PBEsol predicts that MoTa3O6 (R3) has a cell volume per atom of 11.1 Å3/atom.

PBEsol gives LiFeP (P4/nmm) a cell volume per atom of 12.9 Å3/atom.

r²SCAN predicts that Ti2Nb3Mo3 (Pmm2) has a cell volume per atom of 16.6 Å3/atom.

PET-MAD-S 1.6 (machine-learned potential) gives HfGeSi (Fdd2) a cell volume per atom of 16.8 Å3/atom.

PBE gives γ-AgI (-3% isotropic strain within the (001) plane) a cell volume per atom of 35.8 Å3/atom. Experiment gives unstrained AgI (F-43m) a volume of 34.31 Å³/atom (diffraction).

PBE predicts that fluorite CeO2 (+2% strain applied along the [110] axis) has a cell volume per atom of 13.7 Å3/atom. Experiment gives unstrained CeO2 (Fm-3m) a volume of 13.20 Å³/atom (diffraction).

PBE predicts that gamma-AlTi (P4/mmm) (at 3 gigapascals) has a cell volume per atom of 15.8 Å3/atom.

PBEsol predicts that V2O2Se (I41md) (at 3 gigapascals) has a cell volume per atom of 13.3 Å3/atom.